NaAsS2 (P21/c): theory against experiment

Volume. Calculations give 21.11 Å³/atom with LDA, 22.96 Å³/atom with optB86b-vdW, 23.65 Å³/atom with r²SCAN, 24.13 Å³/atom with AM05, 23.25 Å³/atom with optB88-vdW, 24.22 Å³/atom with PBE0, 23.04 Å³/atom with the RPA on the volume (on PBEsol's orbitals), 22.64 Å³/atom with PBEsol, 25.27 Å³/atom with vdW-DF2, 24.19 Å³/atom with HSE06, 22.94 Å³/atom with r²SCAN+D4, 22.04 Å³/atom with PBE+D3, 24.74 Å³/atom with PBE and 21.31 Å³/atom with HSE06+D3. In the lab it is 23.13 Å³/atom (diffraction) and 23.00 Å³/atom (diffraction).

Density. Calculations give 2.85 g/cm³ with r²SCANh, 2.84 g/cm³ with r²SCAN, 2.96 g/cm³ with r²SCAN+rVV10, 2.92 g/cm³ with derived from the RPA on the volume (on PBEsol's orbitals) and 2.72 g/cm³ with PBE. Measurements give 2.86 g/cm³ (monoclinic, directly measured density).

Band gap. Calculations give 2.01 eV with PBEsol-1/2, on the r²SCAN structure, 1.98 eV with TASK, on the r²SCAN structure, 1.13 eV with LDA, 1.55 eV with r²SCAN, 2.05 eV with r²SCANh, 1.38 eV with r²SCAN-L, 1.58 eV with LAK, 1.33 eV with PBE, 2.02 eV with HSE06, 1.27 eV with PBEsol, 2.69 eV with PBE0, 2.20 eV with mTASK, on the r²SCAN structure, 1.23 eV with vdW-DF2 and 1.54 eV with r²SCAN+D3. Measurements give 2.23 eV.